DFT results

Within DFT-LDA, the (1 0 0) facet of platinum copper germanide (Pt4Cu5Ge) in #2 (8.5 Å thick film) (remark: doubtful: it includes the strain energy of another functional's geometry) is found to have a γ_surf of 2.4 J/m2.
TaWN2 in P3m1 was studied in r2SCAN meta-GGA, where its a-axis length equals 3.038 Å, its c equals 12.38 Å, its density ρ equals 13.19 g/cc, its mean nearest-neighbor separation equals 1.964 Å and its minimum nearest-neighbour distance equals 1.947 Å.
The (0 0 1) facet of IrAg2Zn8 intermetallic in #71 (11.4 Å thick film) was studied in HSE06 hybrid DFT (remark: doubtful: it includes the strain energy of another functional's geometry), where its γ_surf equals 0.9 J/m2.
Within rVV10, O at the S position (O_S) (site 3 of 4) in ordered TaW0.5Mo0.5S4 in #44 (on 1 of 16 sublattice sites) is found to have an electronic DOS in a window of about ±0.4 eV centered on the Fermi energy of 0.343 states/eV per atom.
VNi4Ga intermetallic in #2 was studied in HSE06 hybrid DFT, where its electronic DOS in a window of about ±0.4 eV centered on the Fermi energy equals 0.497 states/eV per atom.
Sn at the Ga position (Sn_Ga) (site 1 of 3) in ordered In0.25Ga0.75Te in #186 (on 1 of 18 sublattice sites) was studied in r²SCAN+D3(BJ)+SOC (remark: doubtful: it includes the strain energy of another functional's geometry), where its substitutional energy equals 1.2 eV.
Within rev-vdW-DF2, a Sb1 Sc2 Te1(11-20) slab in #160 (8.1 Å thick film) (remark: doubtful: it includes the strain energy of another functional's geometry) is found to have a γ_surf of 1.0 J/m2.
Within r²SCAN+rVV10, thallium gold oxide (TlAu3O6) in #12 is found to have a directional harmonic mean hole mass ⟨1/m_h*⟩⁻¹ of 1.253 m_e.
Within r²SCAN+D3(BJ), a neutral Cu antisite on the Pd site (Cu_Pd) in Pd4Cu5 intermetallic in #71 (in the copper-rich limit, using a cell of 27 atoms) is found to have a formation energy E_f of -0.1 eV.
The (10-11) facet of BaZn2Bi2 intermetallic in #164 (3.6 Å thick film) was studied in optPBE-vdW, where its electron affinity equals 3.9 eV.
H at the O position (H_O) (next to 1 Cu and 2 Mo) in copper molybdate-III (x_H = 12.5%) was studied in r2SCAN meta-GGA (remark: not the ground state), where its calculated largest spacing between adjacent energy levels near the Fermi level equals 0.545 eV and its calculated HOMO-LUMO energy gap ΔE_HL equals 0.045 eV.
Experimentally, undoped P (black phosphorus (orthorhombic, layered), Cmce) has a band gap of 0.28 eV (12 K, FTIR reflectivity). A neutral vacancy (V_P) (site 4 of 4) in phosphorus in #38 (24-site supercell) was studied in HSE06+D3(BJ), where its calculated largest spacing between adjacent energy levels near the Fermi level equals 0.686 eV, its calculated HOMO-LUMO energy gap ΔE_HL equals 0.611 eV, its total magnetic moment per cell equals 1 Bohr magnetons and its highest spin moment of any atom equals 0.287 Bohr magnetons.
Within PET-OMAD-S (machine-learned potential), a neutral Cu-on-Se antisite (next to 3 Cu and 1 Ge) in TiCu6GeSe8 in I-4m2 (32-atom cell, from the pure elements) is found to have a formation energy E_f of 2.3 eV.
Within GGA-PBEsol, Li at the Si position (Li_Si) in C40 tantalum disilicide in #181 (x_Li = 16.7%) is found to have an electronic DOS in a window of about ±0.4 eV centered on the Fermi energy of 0.505 states/eV per atom.
Mg4Pd5Au intermetallic in #123 was studied in PET-MAD-S 1.6 (machine-learned potential), where its formation energy equals -0.6 eV per atom.
A neutral S vacancy (V_S) (next to 4 Zn) in Mg1 S3 Se3 Zn5 in #8 (36-site supercell, all Δμ = 0 relative to the elemental phases) was studied in r²SCAN+SOC (remark: doubtful: it includes the strain energy of another functional's geometry), where its formation energy E_f equals 4.2 eV.
Within HSE06 hybrid DFT, yttrium rhodium germanide (YRhGe) in #62 is found to have a calculated band gap E_g of 0.0 eV.
B at the C position (B_C) (site 4 of 7) in hafnium tantalum niobium carbide (Hf3Ta3NbC7) in #1 (on 1 of 14 sublattice sites) was studied in HSE06 hybrid DFT, where its electronic DOS in a window of about ±0.4 eV centered on the Fermi energy equals 0.210 states/eV per atom.
Ba at the Sr position (Ba_Sr) in strontium iridium gold carbide (Sr2IrAuC) in #123 (on 1 of 12 sublattice sites) was studied in GGA-PBEsol, where its electronic DOS in a window of about ±0.4 eV centered on the Fermi energy equals 0.360 states/eV per atom.
A neutral Hf-on-Te antisite (site 4 of 4) in Hf3TiSe4Te4 in P3m1 (36-atom cell) was studied in r²SCAN+D3(BJ), where its mean outward relaxation of the nearest neighbours around the defect equals -0.200 Å and its greatest distance moved by any host atom equals 0.285 Å.
Within r2SCAN meta-GGA, Ga at the Si position (Ga_Si) (6-fold site) in scandium silicide (Sc3Si5) in #157 (on 1 of 15 sublattice sites) is found to have an a-axis length of 6.334 Å, a c of 3.877 Å, an average distance from the dopant site to its 2 nearest neighbors of 2.453 Å and a volume change per atom of 0.933 %.
Within B1WC, a neutral In vacancy (V_In) (site 4 of 6) in In2 N1 P1 in #156 (36-site supercell) (remark: doubtful: the moment doesn't fit the electron count, so bands are partly filled on this k-mesh) is found to have a calculated HOMO-LUMO energy gap ΔE_HL of 0.000 eV, a total magnetic moment per cell of 1.501 Bohr magnetons and a highest spin moment of any atom of 0.393 Bohr magnetons.
As at the Se position (As_Se) in ordered GeS1.5Se0.5 in #8 (on 1 of 6 sublattice sites) was studied in r²SCAN+D3(BJ), where its substitutional energy equals 1.4 eV.
Within BLYP, the (110) surface of YbPdBi in F-43m (4.7 Å film) is found to have a vacuum work function of 3.4 eV.